Calculated properties

PBEsol+DMFT at 600 K with a fixed double counting, paramagnetic run on IrRhMn (space group P4/mmm), double counting: fixed, kelvin: 600 finished: E_g (DMFT, paramagnetic) = 0.0 eV, largest persistent on-site moment along one axis in the paramagnetic DMFT solution = 3.2 μ_B, largest equal-time local moment along one axis in DMFT = 3.46 μ_B
r2SCAN run on GaAl(PO4)2 (space group C2) finished: magnetic moment per atom = 0.00 μB per atom
r2SCAN run on L12 Pt3Zr finished: cell volume per atom = 16.3 A^3/atom [experiment: volume 15.88 Å³/atom (diffraction)]
r2SCAN+D4 run on As3PTe2S3 (space group P21/m) finished: enthalpy of formation = -0.03 eV/atom
r2SCAN run on KCd4Bi3 (space group R-3m), no spin finished: calculated density = 6.99 g/cc, cohesive energy per atom = 1.66 eV/atom, Fermi-level density of states = 0.106 per eV per atom
r2SCAN run on Mo3Be (space group Cmcm) finished: shear modulus of elasticity = 135 GPa, Young modulus = 344 GPa
the RPA on the volume (on PBEsol's orbitals) run on LiAuO2 (space group I4122) finished: RPA atomic volume = 11.82 A^3/atom
r2SCAN+rVV10 run on NbO2Cl (space group Pnma) finished: calculated density = 3.65 g/cc, decomposition energy (negative if stable) = 16 meV per atom, cohesive energy per atom = 5.96 eV/atom
HSE06 run on Hg5KCl11 (space group C2/m) finished: theoretical direct band gap = 4.23 eV
r2SCAN run on Sn4AuPd2Co (space group P2/m) finished: cell volume per atom = 19.8 A^3/atom
TASK run on SrAcInO4 (space group C2/m) finished: theoretical min. direct gap minus E_g (TASK mGGA) = 0.00 eV
PBEsol+DMFT at 600 K with a fixed double counting, paramagnetic run on NiS2 (space group Pnnm), double counting: fixed, kelvin: 600 finished: effective mass enhancement from dynamical mean-field theory = 2.0, largest persistent on-site moment along one axis in the paramagnetic DMFT solution = 0.5 μ_B, largest equal-time local moment along one axis in DMFT = 1.13 μ_B
r2SCAN run on AlLiNa2P2 (space group P-4m2) finished: calculated density = 2.13 g/cc, decomposition energy (negative if stable) = 40 meV per atom, cohesive energy per atom = 3.09 eV/atom
HSE06 run on MoMnNaN3 (space group Cc) finished: theoretical E_gap = 2.36 eV
r2SCAN+U run on OsCrNi2O6 (space group R3) finished: cell volume per atom = 10.1 A^3/atom
r2SCAN+rVV10 run on ZnNi2Co3 (space group C2/m) finished: theoretical E_gap = 0.00 eV
r2SCAN run on CeRhPt2 (space group P-3m1) finished: calculated density = 15.18 g/cc, cohesive energy per atom = 6.11 eV/atom, Fermi-level density of states = 0.71 per eV per atom
PBE run on BiPd5Th4 (space group Immm) finished: enthalpy of formation = -0.76 eV/atom
r2SCAN+rVV10 run on SnTiF8 (space group P-1) finished: enthalpy of formation = -3.13 eV/atom
r2SCAN run on AcB6 (space group Pm-3m) finished: enthalpy of formation = -0.61 eV/atom
HSE06 run on CoLaN3 (space group C2/m) finished: theoretical direct band gap = 1.81 eV
HSE06 run on MgRa2Cl6 (space group Fm-3m) finished: theoretical direct band gap = 5.95 eV
PBE run on FeP4 (space group C2221) finished: calculated density = 4.20 g/cc, decomposition energy (negative if stable) = 13 meV per atom, cohesive energy per atom = 4.16 eV/atom [experiment: density 4.22 g/cm³ (orthorhombic high-pressure (p), 298 K, X-ray density)]
PBE run on VCuCs2S4 (space group Fddd) finished: enthalpy of formation = -1.07 eV/atom